Calculated properties

[r2SCAN] silicon disulfide (SiS₂) (space group No. 5), aluminum on the silicon site (Al_Si) (site 1 of 2), 1 out of 16: calculated widest gap near the Fermi level = 2.885 eV, calculated gap between filled and empty levels = 0.000 eV
[PBEsol] RuIrCu (space group P4/nmm): formation energy = 0.0 eV/atom
[MACE-MPA-0 (machine-learned potential)] baddeleyite (zirconia), indium on the zirconium site (In_Zr), 1 out of 16: substitution energy = 6.4 eV
[GLLB-SC] ordered Ga₀.₄Al₀.₆N (space group No. 139), indium on the aluminum site (In_Al) (site 1 of 2), 1 out of 15: calculated widest gap near the Fermi level = 3.383 eV, calculated gap between filled and empty levels = 3.383 eV; vs experiment: Ga0.4Al0.6N (alloy, wurtzite, P63mc): band gap = 4.72 eV (film, 295 K, optical transmission)
[r2SCAN] Zr6Zn5In (space group Immm), (001) surface, 13.1 Å film: density of states within about 0.2 eV of the Fermi level = 0.826 states/eV per atom
[PBEsol+D3] (100) In₄GaP₄As surface (space group No. 119), 6.2 Å slab: electron affinity = 4.7 eV
[LDA] Ti₂HgBr₄ (space group No. 12), neutral bromine monovacancy (V_Br) (site 2 of 2), 28-atom supercell: net spin moment of the cell = 0.999 μB, largest spin moment on one atom = 0.201 μB
[HSE12s] YVO3 (space group Pnma), (001) surface, 10.4 Å film: net magnetic moment = 0.4 μB/atom
[HSE06] WMo3P6As2 (space group Cm), Ge substituting for P (site 2 of 6), 1 in 18: density of states within about 0.4 eV of the Fermi level = 0.156 states/eV per atom
[r2SCAN] ZrIrAs (space group No. 44): lattice constant a = 4.143 Å, lattice constant b = 6.955 Å, lattice constant c = 7.250 Å
[r2SCAN] Au₂Ag₁₂In₅, (100) thin film, film thickness ~13 Å, plane indexed on the ordered lattice, Sn replacing the outermost In atoms: work function = 4.4 eV
[PBEsol] La2Pt4NiGa3 (space group C222), Si substituting for Ga (5-fold site), 1 in 9: density of states within about 0.4 eV of the Fermi level = 0.613 states/eV per atom
[r2SCAN] TiNbGaC (space group No. 164), neutral gallium monovacancy (V_Ga), 32-atom supercell: mean outward shift of the defect site's first shell of neighbours = -0.006 Å, largest shift of a host atom = 0.095 Å
[r2SCAN] zirconium monosulfide (ZrS) (space group No. 129), tungsten on the zirconium site (W_Zr), 5% W-doped: density of states within about 0.4 eV of the Fermi level = 0.492 states/eV per atom
[PBEsol] Ti₂NAs (space group No. 160): volume = 13 Å³/atom
[HSE06] CoAg (space group No. 156): calculated band gap = 0.0 eV
[HSE12] InGa₃Te₂Se₂ (space group No. 160): calculated widest gap near the Fermi level = 1.145 eV, calculated gap between filled and empty levels = 1.145 eV
[r2SCAN] Nb₈V (space group No. 139): lattice constant a = 9.821 Å, lattice constant c = 3.270 Å
[HISS] TiV2Se6, neutral Se vacancy (next to 2 Ti and 1 V) in a sheet, 27-atom cell (remark: doubtful: this k-mesh is coarse for a metal): work function = 6.0 eV
[HSE06] promethium oxide (Pm₂O₃) (space group No. 164) (remark: 4f levels left out): calculated widest gap near the Fermi level = 5.302 eV, calculated gap between filled and empty levels = 5.302 eV
[HSE12s] Hf₂Sb (space group No. 139): density of states within about 0.4 eV of the Fermi level = 0.581 states/eV per atom
[PBEsol] (110) RhCoZnSn surface (space group No. 216), 6.4 Å slab (remark: doubtful): spin polarisation near the Fermi level = -39.31 %
[LDA] MgScRhZn (space group F-43m), (110) surface, 9.0 Å film: density of states within about 0.2 eV of the Fermi level = 0.697 states/eV per atom
[PBEsol+DMFT] CoPt3Al4 (space group Im-3m): largest lasting moment of a d shell in the paramagnet = 0.702 μB, largest instantaneous moment of a d shell = 1.437 μB, mass enhancement of the quasiparticles = 1.822
[r2SCAN] Li2O (space group P42/mnm), (001) surface, 4.6 Å film: electron affinity = 1.8 eV
[HSE06] LiLuC₂O₆ (space group No. 148), indium on the lutetium site (In_Lu), 1 out of 4 (remark: doubtful: it includes the strain energy of another functional's geometry): substitution energy = 5.4 eV
[HSE06] monoclinic wolframite scandium niobate: calculated widest gap near the Fermi level = 5.129 eV, calculated gap between filled and empty levels = 5.129 eV; vs experiment: band gap = 4.8 eV (monoclinic wolframite-type, powder, UV-vis diffuse reflectance)
[r2SCAN] Sn₂Ge₂AsO₇ (space group No. 8), large pair separation: calculated widest gap near the Fermi level = 0.434 eV, calculated gap between filled and empty levels = 0.434 eV
[TM] Li4Ti4Pt4Al3Ga (space group I4mm) (remark: doubtful: it includes the strain energy of another functional's geometry): energy of mixing from LiTiPtGa and LiTiPtAl in the P4/nmm structure = 1.534 meV/atom
[HISS] CdI2-type vanadium(II) bromide (space group No. 164), two-dimensional (2D) nanosheet, 4 layers thick (remark: not the ground state): largest spin moment on one atom = 2.755 μB
[PBEsol] (100) SrScPt₂Zn surface (space group No. 119), 10.4 Å slab: work function = 3.5 eV
[HSE06] V₂GaC MAX phase, chlorine on the carbon site (Cl_C), 1 out of 8 (remark: doubtful: it includes the strain energy of another functional's geometry): substitution energy = 4.0 eV